DFT results

BaSrAg2Sb2 (barium strontium silver antimonide) in #164; HSE06; calculated smallest direct gap: 0.977 eV
Bi3AsSe6 in #160, (0001) in-plane biaxial strain of +2%, no out-of-plane cell relaxation; HISS; calculated smallest direct gap: 0.669 eV
CaCuTeF in #129; HSE06; calculated smallest direct gap: 2.661 eV
intermetallic BaSr2Bi2 in #164, with the lattice vectors of BaSr2Sb2; revPBE0; calculated smallest direct gap: 2.107 eV
KNa2InCl6 (potassium sodium indium chloride) in #148; HSE06; calculated smallest direct gap: 5.268 eV
HgZn4Se4Te in #44; LDA (remark: doubtful: the gap is so narrow that the bands may be crossed or inverted); calculated smallest direct gap: 0.092 eV
GaS in R-3m, -1.5% uniaxial strain along [0001]; evGW@r²SCAN; calculated smallest direct gap: 3.152 eV [experiment: GaS (3-layer polytype, R-3m): band gap 2.55 eV (film, room-temperature photoluminescence)]
Mg4Se3O in #215, with the lattice vectors of Mg4Te3O; TM; calculated smallest direct gap: 1.070 eV
B3AlP3Sb in Cm; DD-r²SCANH; calculated smallest direct gap: 1.082 eV
NaCaLaBr6 (sodium calcium lanthanum bromide) in #143, -2.25% (11-20) biaxial strain; r2SCAN; calculated smallest direct gap: 3.673 eV
ZnGa2SeS3 in #8; HISS; calculated smallest direct gap: 3.172 eV
ordered Si0.5Ge0.5 in #166, (11-20) in-plane biaxial strain of +3%, no out-of-plane cell relaxation; PBEsol (remark: doubtful: the gap is so narrow that the bands may be crossed or inverted); calculated smallest direct gap: 0.310 eV
GaSc2In3N6 (gallium scandium indium nitride) in #156; HSE06; calculated smallest direct gap: 2.559 eV
NaAlS2 (sodium aluminum sulfide) in #160; WC; calculated smallest direct gap: 2.974 eV
wurtzite CdSe in P63mc; GW (G0W0 from PBE); calculated smallest direct gap: 1.217 eV [experiment: band gap 1.7 eV (300 K)]
InGaB2N4 in #121, under uniaxial strain of +0.8% in the [001] direction; LDA; calculated smallest direct gap: 1.967 eV
MgZnHg4Se4Te2 in #8, at 2 gigapascals; HISS; calculated smallest direct gap: 1.131 eV
CsSrBiBr6 (cesium strontium bismuth bromide) in #149; HSE06; calculated smallest direct gap: 4.501 eV
Na2LiSbS4 in #111; TM; calculated smallest direct gap: 3.057 eV
WMo3SSe7 in #156, at 4.5 gigapascals; GW (G0W0 from r²SCAN); calculated smallest direct gap: 1.445 eV
LiAgPbF6 (lithium silver lead fluoride) in #149; r²SCAN+SOC; calculated smallest direct gap: 0.958 eV
ScZnGaO4 in Imma; HSE06; calculated smallest direct gap: 4.554 eV
PbSi4C5 in #82; WC; calculated smallest direct gap: 2.330 eV
ordered Hg0.2Zn0.8Te in #119, applied [100]–[001] shear of +3.6%; DD-r²SCANH; calculated smallest direct gap: 1.466 eV
ZnGeO3 in #148, with the lattice vectors of ZnSnO3; GW (G0W0 from HSE06); calculated smallest direct gap: 3.374 eV
CsAgPbF6 (cesium silver lead fluoride) in #149, with the lattice vectors of CsNaPbF6; HSE06; calculated smallest direct gap: 2.874 eV
KLi2VO4 (potassium lithium vanadium oxide) in #121; AM05; calculated smallest direct gap: 3.779 eV
Mg2Be3S4Se in #44; r2SCAN; calculated smallest direct gap: 3.126 eV
Fr4AuBr3 (francium gold bromide) in #65; r²SCAN+SOC; calculated smallest direct gap: 3.524 eV
GeSi2 in #164; evGW@r²SCAN; calculated smallest direct gap: 2.064 eV
In3BN3P in P3m1, -2% biaxial strain in the (11-20) plane; HSE06; calculated smallest direct gap: 0.258 eV; energy relative to the unstrained cell: 11.56 meV/atom; mean in-plane stress, positive in tension: -6.231 GPa
AlGa3Se4Te2 in #8; evGW@r²SCAN; calculated smallest direct gap: 2.359 eV